Sr4Al6O12Se (space group I-43m) by r2SCAN => volume 18 Å^3/atom
EuPd3O4 (space group Pm-3n) by r2SCAN => volume 12 Å^3/atom
SrRhGe3 (space group I4mm) by r2SCAN => volume 20 Å^3/atom
Ac2TeSe (space group R-3m) by r²SCAN+rVV10 => volume 34 Å^3/atom
Zr4Pd2O (space group Fd-3m) by PBEsol => volume 17 Å^3/atom [observed: volume = 17.24 Å³/atom (diffraction)]
arsenopyrite-type RuSbTe (space group P21/c) by r²SCAN+rVV10 => volume 22 Å^3/atom
SrNi10Sb6 (space group Pnma) by r2SCAN => volume 17 Å^3/atom
MnPd12Cu6 (space group R-3) by r2SCAN => volume 14 Å^3/atom
zinc oxalate (space group P2_1/c) by r²SCAN+rVV10 => volume 10 Å^3/atom
NaLiGe4O9 (space group Pca21) by HSE06 => volume 12 Å^3/atom [observed: volume = 11.57 Å³/atom (diffraction)]
Bi2TiO5 (space group Cmc21) by HSE06 => volume 16 Å^3/atom
SrTa2Sb2O9 (space group Fmm2) by r2SCAN => volume 14 Å^3/atom
scandium carbodiimide (space group R-3c) by r2SCAN => volume 13 Å^3/atom
AlVW2O8 (space group P2/c) by r²SCAN+U => volume 10 Å^3/atom
AgCd2GaTe4 (space group I-42m) by r²SCAN+rVV10 => volume 32 Å^3/atom
ScAl3N4 (space group Cm) by r2SCAN => volume 11 Å^3/atom
Sr2LaBiO6 (space group P21/c) by r2SCAN => volume 16 Å^3/atom
Y2PtZn (space group P2_1/m) by r2SCAN => volume 23 Å^3/atom
Chevrel-phase SmMo6S8 by r2SCAN => volume 18 Å^3/atom
Ba2SnTe3 (space group P-3m1) by r²SCAN+rVV10 => volume 39 Å^3/atom
Ti9C2N4 (space group P-3c1) by PBEsol => volume 11 Å^3/atom
Hf5Ge3 (space group P6_3/mcm) by r2SCAN => volume 19 Å^3/atom
ErHgIn2 (space group P4/mmm) by r²SCAN+rVV10 => volume 23 Å^3/atom
Zn2O(SO4) (space group C2/m) by r²SCAN+rVV10 => volume 12 Å^3/atom